We ran r²SCAN on NaHTeO4 [P2_1/c] and found that its density ρ is 3.816 g/cm^3, its mean nearest-neighbour distance is 1.624 Å, its a-axis length is 5.512 Å, its length of lattice vector b is 8.085 Å, its lattice constant c is 8.870 Å and its β angle of the conventional unit cell is 108.3 degrees.
When ordered ZnS0.5Te0.5 [P-4m2] (-0.75% biaxial strain in the (110) plane) is calculated with PBE (remark: without LO-TO splitting), the highest phonon wavenumber at q = 0 (without LO–TO splitting) is 250 cm-1.
We ran r2SCAN+rVV10 on ScCa2TaO6 [Pmm2] (on the lattice of ScPb2TaO6) (remark: doubtful) and found that its electron effective mass is 0.81 m0.
In experiments on MgH2SO5 (C2/c), the volume is 9.84 Å³/atom (113 K, diffraction). We ran r²SCAN on MgH2SO5 [C2/c] and found that its atomic volume is 9.9 Å³ per atom.
We ran rev-vdW-DF2 on WSSe [P-3m1] and found that its shear modulus (VRH average) is 38.79 GPa, its aggregate Young's modulus Y (VRH) is 94.29 GPa, its elastic stiffness constant C11 is 216.7 GPa, its elastic stiffness constant C12 is 45.89 GPa and its elastic stiffness constant C13 is 11.39 GPa.
When BiSbS3 [R3m] is calculated with MACE-MPA-0+D3(BJ) (machine-learned potential), the atomic volume is 24.8 Å³ per atom.
When AgInHf2O6 [P4/mmm] is calculated with SevenNet-l3i5 (machine-learned potential) (remark: without LO-TO splitting), the highest phonon wavenumber at q = 0 (without LO–TO splitting) is 759 cm-1.
When Pt4Au3Ag2Sn3 [P-3m1] (at 3 GPa) is calculated with PET-OMAD-S (machine-learned potential), the atomic volume is 17.0 Å³ per atom.
We ran PBE on Al7PAs6 [R3m] (+2.4% uniaxial strain along [0001], other dimensions held) and found that its calculated band gap is 1.42 eV.
We ran PET-OMat-S (machine-learned potential) on NiCu5 [P4/mmm] (+1% uniaxial strain along [100]) and found that its ΔE vs. the undeformed cell is 0.501 meV/atom and its uniaxial stress σ (positive in tension) is 1.324 GPa.
When WSnS3Se [P3m1] is calculated with r²SCAN (remark: doubtful: it includes the strain energy of another functional's geometry), the formation energy is -0.41 eV per atom.
We ran RPBE on LiB [P6_3/mmc] (+2.25% shear strain between [0001] and [1-100]) and found that its density of states within about 0.2 eV of the Fermi energy is 0.150 states/eV per atom, its Fermi-surface average of v_F is 5.680 10⁵ m/s, its ΔE vs. the undeformed cell is 0.154 meV/atom and its τ_shear is 0.195 GPa.
We ran PBE on AlB3N3P [P-6m2] and found that its electron effective mass is 0.32 m0.
We ran revPBE+D3(BJ) on ordered Mg0.2Zn0.8O [R3m] and found that its formation energy is -1.57 eV per atom.
We ran HSE06@PBE on Ga7Te10 [R32] (+2.4% uniaxial strain along [1-100], other dimensions held) and found that its calculated band gap is 1.55 eV.
When Zn6SSe3Te2 [P3m1] is calculated with Stillinger-Weber (force field), the elastic stiffness constant C44 is 27.64 GPa.
When an isolated sheet of HfPtS2Te2 is calculated with optB86b-vdW, the density of states within about 0.2 eV of the Fermi energy is 0.299 states/eV per atom.
We ran PBE on Ba2SnTiO6 [P4/mmm] (+0.5% biaxial strain in the (110) plane) and found that its a-axis length is 4.124 Å, its lattice constant c is 8.238 Å, its density ρ is 6.368 g/cm^3, its mean nearest-neighbour distance is 2.198 Å, its distance from oxygen to the closest atom in its first coordination shell is 1.977 Å and its longest O–neighbour distance in the first coordination sphere is 2.142 Å.
When ordered PtS1.4Se0.6 [P3m1] (+0.8% uniaxial strain along [1-100]) is calculated with rev-vdW-DF2, the ΔE vs. the undeformed cell is 0.524 meV/atom and the uniaxial stress σ (positive in tension) is 1.122 GPa.
When Zn6S5Se [P3m1] is calculated with PBEsol (remark: without LO-TO splitting), the highest phonon wavenumber at q = 0 (without LO–TO splitting) is 337 cm-1.
We ran PBEsol on a sheet of Mo2S3Se (-1% biaxial strain in its plane) and found that its calculated minimum direct band gap is 1.762 eV.
When an isolated sheet of ZrSn3S8 (+2.4% biaxial strain in its plane) is calculated with r²SCAN, the electron affinity χ is 5.93 eV.
We ran SevenNet-0 (machine-learned potential) on MoCoNiSi6 [P3m1] and found that its shear modulus (VRH average) is 25.73 GPa, its aggregate Young's modulus Y (VRH) is 73.55 GPa, its elastic stiffness constant C11 is 192.8 GPa, its elastic stiffness constant C12 is 155.4 GPa, its elastic stiffness constant C13 is 154.2 GPa and its elastic stiffness constant C33 is 276.5 GPa.
When InGaAlP3 [P3m1] is calculated with PET-OMat-S (machine-learned potential), the elastic stiffness constant C44 is 35.35 GPa, the VRH Poisson's ratio is 0.263, the H_V (empirical estimate) is 6.054 GPa, the longitudinal wave velocity of the polycrystalline aggregate is 5.785 km s⁻¹, the transverse acoustic velocity v_T in polycrystalline form is 3.282 km s⁻¹ and the Debye temperature Θ_D from the average sound velocity is 384.1 K.